DFT results

At the CHGNet 0.3.0 (machine-learned potential) level, VHfO4 (I-4m2) (started as F222) shows an average volume per atom of 12.9 Å^3/atom.
According to GGA-PBE, NiTi2Si6 (Immm) has a heat of formation of -0.28 eV atom⁻¹.
According to PBE+U, SnEu2O4 (P4_2/ncm) has a magnetic moment of 2.00 μB per atom.
At the GGA-PBE level, PbSiAs2 (R3m) shows an electronic density of states near the Fermi level (within about 0.2 eV) of 0.143 states/eV per atom.
According to r²SCAN, Ti3ZrS8 (C222) (-1% biaxial strain in the (001) plane) has an electronic density of states near the Fermi level (within about 0.4 eV) of 0.136 states/eV per atom, an E_strain of 1.312 meV atom⁻¹ and a half-trace of the in-plane stress tensor (compression negative) of -0.864 GPa.
According to LDA, Zn2SSe (Cm) has a directionally averaged hole effective mass (harmonic mean) of 0.369 m0.
At the HSE06@PBE level, GaBNP (P-6m2) (+2.4% uniaxial strain along [11-20], other dimensions held) shows a calculated energy band gap of 0.65 eV.
At the r²SCAN level, ZnCd4Se5 (I-4m2) shows a lattice parameter a of 4.257 Å, a cell parameter along the c axis of 30.44 Å, a density ρ of 5.478 g cm⁻³ and a mean NN distance of 2.602 Å.
According to MACE-MPA-0 (machine-learned potential), half-Heusler titanium cobalt antimonide (at 2 GPa) has a lowest zone-center optical phonon frequency (negative if imaginary) of 203.7 cm⁻¹.
According to GFN1-xTB (tight binding), indium phosphide (InP) (+2.4% biaxial strain in the (001) plane) (remark: without LO-TO splitting) has a highest optical phonon frequency at Γ of 323 cm⁻¹. Experimentally, InP (F-43m) has a highest zone-centre phonon of 304 cm⁻¹ (at room temperature, by Raman scattering, on a single crystal).
At the PW91 level, C15 W2Zr (-3.6% biaxial strain in the (001) plane) shows an average volume per atom of 18.1 Å^3/atom. As measured, unstrained W2Zr (Fd-3m) has a volume of 18.51 Å³/atom (diffraction).
At the revPBE level, lead hafnate (PbHfO3) (Amm2) (remark: doubtful: it includes the strain energy of another functional's geometry) shows a heat of formation of -2.38 eV atom⁻¹.
According to PET-OMat-S (machine-learned potential), MoIrO4 (Cmmm) (remark: not the ground state) has an average volume per atom of 11.4 Å^3/atom.
At the GGA-PBE level, Ni2Lu3Si3 (Cmcm) shows a lattice parameter a of 4.088 Å, a lattice constant b of 9.922 Å and a cell parameter along the c axis of 13.58 Å.
At the PBE+D3 level, In4Te2SeS (P3m1) (-0.5% uniaxial strain along [11-20]) shows an E_strain of 0.114 meV atom⁻¹ and a σ (uniaxial, tension positive) of -0.244 GPa.
At the PBEsol+D3(BJ) level, SnGeO4 (Cmmm) (+1% biaxial strain in the (001) plane) shows an average volume per atom of 11.1 Å^3/atom.